1. InSb3Se4Te2, sheet: SCAN (remark: doubtful) electron affinity 4.82 eV
2. InAlN₂ in No. 156, tin-on-indium substitution (Sn_{In}) (site 3 of 3), 1 in 9: DFT (r2SCAN) lattice constant a 3.313 Å, lattice constant c 16.41 Å, mean distance from the doped site to its 4 nearest neighbours 2.076 Å, change in volume per atom 0.469 %
3. MgInAlO4 in R3m: DFT (PBEsol) lowest optical phonon at the zone centre (negative if imaginary) 118.1 cm⁻¹, mean electronic relative permittivity 3.642, long-wavelength refractive index (mean over directions) 1.908, birefringence (extraordinary less ordinary index) -0.092
4. Zr₅AsSb₃ in No. 193: DFT (PBE) (remark: doubtful: it includes the strain energy of another functional's geometry) formation energy -0.81 eV/atom
5. Zr₃CN₂ in No. 164: PET-MAD-S 1.6 (machine-learned potential) formation energy -1.72 eV/atom
6. Sn2GeSi5 in Amm2, neutral Sn-on-Ge antisite, 32-atom cell, from the pure elements: rSCAN (remark: doubtful: it includes the strain energy of another functional's geometry) formation energy 0.58 eV
7. CdHgTe₂ in No. 156, (112̄0) surface, 11.5 Å film: DFT (PBEsol) surface energy 0.20 J/m2
8. Si₈Ge₆SnC in No. 8: DFT (PBEsol) formation energy 0.19 eV/atom
9. GaAlO₃ in No. 8: PBE0@PBE calculated widest gap near the Fermi level 5.712 eV, calculated gap between filled and empty levels 5.712 eV [experiment: GaAlO3 (alloy, R-3c): band gap = 6.45 eV (film, XPS energy-loss onset)]
10. Cr2CN in P-3m1, (0001) surface, 8.1 Å film: DFT (PBEsol) (remark: doubtful) work function 4.22 eV
11. InGaAlBSb₄ in No. 8, (0 1 0) surface, 6.4 Å film: DFT (LDA) electron affinity 4.95 eV
12. Ca₂SnO₄ in No. 55, (1 0 0) surface, 8.6 Å film: MACE-MPA-0 (machine-learned potential) surface energy 1.56 J/m2
13. Nb2AsP in Imm2, (010) surface, 3.4 Å film: SevenNet-0 (machine-learned potential) surface energy 1.59 J/m2
14. Hg₂MgSTe₂ in No. 44, (1 0 0) surface, 6.7 Å film: DFT (PBEsol) mean distance to the nearest neighbour 2.617 Å, distance between the film's outermost nuclei 5.117 Å, shortest distance between two atoms 2.398 Å
15. rock-salt NaF in No. 225, silver-on-sodium substitution (Ag_{Na}), 1 in 16: PBEsol+D3(BJ) substitution energy 4.15 eV
16. Mn2AsPO8 in Amm2: MACE-MPA-0 (machine-learned potential) highest zone-centre vibration of the computed cell 920.9 cm⁻¹